formula & symmetry & system & observed & method & calculated band gap [eV] \\
\hline
La2NiCuSi4 & Amm2 & (001)-plane biaxial strain: -1.2% & - & r2SCAN & 0.00 \\
Mn2TiS4 & Cm & (001)-plane biaxial strain: -1.6% & - & r2SCAN & 0.00 \\
AgPtB & P-3m1 & -3% uniaxial strain parallel to [11-20] & - & LDA & 0.00 \\
Ba2OPo & P4/nmm & - & - & r2SCAN & 2.06 \\
C6N12O16 & P2_1/c & pressurized to 3 GPa & - & HSE06+D3 & 4.01 \\
Na2Li2TiS2O2 & C2/m & pressurized to 16 GPa & - & HSE06 & 0.86 \\
Mg2As2O7 & P-1 & fixed Mg2V2O7 cell & - & PBEsol & 2.93 \\
AlSe2 & P6_3/mmc & - & - & rev-vdW-DF2 & 0.00 \\
TaRuSi & Pnma & - & TaRuSi (oI36, Ima2): band gap = 0 eV (a metal, no gap) & r2SCAN & 0.00 \\
MgZnO2 & C2/m & - & MgZnO2 (alloy, P63mc): band gap = 4.5 eV (film) & HSE06@PBE & 4.04 \\
Pb5SSe4 & C2/m & - & - & HSE06 & 0.81 \\
RhPdNi2Ga2 & P4mm & - & - & LDA & 0.00 \\